Q: What does r²SCAN give for orthorhombic BaPt₅In₂ (Cmc2₁)?
A: The atomic volume is 20.7 Å^3/atom.

Q: What does r²SCAN+rVV10 give for LuAg3Br6 (P321)?
A: The atomic volume is 27.0 Å^3/atom.

Task: estimate the r²SCAN+rVV10 result for tetragonal Pb₃S (P4/nmm).
Answer: atomic volume 28.6 Å^3/atom

Task: estimate the r²SCAN+rVV10 result for monoclinic AuSbF₂ (C2).
Answer: atomic volume 17.5 Å^3/atom

Q: What does r²SCAN give for rhombohedral CaSn₆ (R3̄m)?
A: The atomic volume is 33.9 Å^3/atom.

Task: estimate the r²SCAN result for monoclinic LiAgF₄ (C2/c).
Answer: atomic volume 12.0 Å^3/atom

Q: What does r²SCAN+rVV10 give for orthorhombic Ca₅CAs₂ (Pbam)?
A: The atomic volume is 25.2 Å^3/atom.

Task: estimate the r²SCAN result for orthorhombic Ru₃O₅(OH) (Pmn2₁).
Answer: atomic volume 9.7 Å^3/atom

Task: estimate the HSE06 result for LaCuRe2O6 (R32).
Answer: atomic volume 11.8 Å^3/atom

Q: What does r²SCAN give for monoclinic Gd₃Nb₄O₃ (C2/m)?
A: The atomic volume is 17.2 Å^3/atom.

Task: estimate the r²SCAN+rVV10 result for rhombohedral Mo₂Se₅ (R3̄m).
Answer: atomic volume 21.7 Å^3/atom

Measurements on SrCO3 (Pnma) find a volume of 12.95 Å³/atom (diffraction).
Task: estimate the r²SCAN result for strontianite (SrCO₃) (Pnma).
Answer: atomic volume 12.9 Å^3/atom

Q: What does r²SCAN+U give for hexagonal Y₂Cu₃O₆ (P6/mmm)?
A: The atomic volume is 16.6 Å^3/atom.

Q: What does r²SCAN give for tetragonal TbFe₂Al₂B (P4/mmm)?
A: The atomic volume is 14.7 Å^3/atom.

Task: estimate the r²SCAN result for orthorhombic Ca₃Ag₄Si₃ (Amm2).
Answer: atomic volume 20.2 Å^3/atom

Q: What does r²SCAN give for monoclinic InGaSnO₅ (P2/m)?
A: The atomic volume is 12.8 Å^3/atom.

Q: What does r²SCAN+rVV10 give for orthorhombic Si₂CO₂ (Cmc2₁)?
A: The atomic volume is 11.3 Å^3/atom.

Task: estimate the r²SCAN result for monoclinic Cs₅Li₃Al₆TiF₃₀ (Cm).
Answer: atomic volume 15.8 Å^3/atom

Task: estimate the r²SCAN+rVV10 result for orthorhombic BaZrSe₂S (Pnma).
Answer: atomic volume 26.3 Å^3/atom

Task: estimate the r²SCAN result for monoclinic YCoIn₂ (C2/m).
Answer: atomic volume 21.6 Å^3/atom

Q: What does r²SCAN give for trigonal ScSiO₃ (P3̄1m)?
A: The atomic volume is 13.0 Å^3/atom.

Q: What does PBEsol give for inverse spinel NiAl₂O₄ (P4₁22)?
A: The atomic volume is 9.2 Å^3/atom.

Q: What does r²SCANh give for rhombohedral RbInSiO₄ (R3̄)?
A: The atomic volume is 18.2 Å^3/atom.

Task: estimate the r²SCAN+U result for Mn2Os2O7 (I4122).
Answer: atomic volume 11.5 Å^3/atom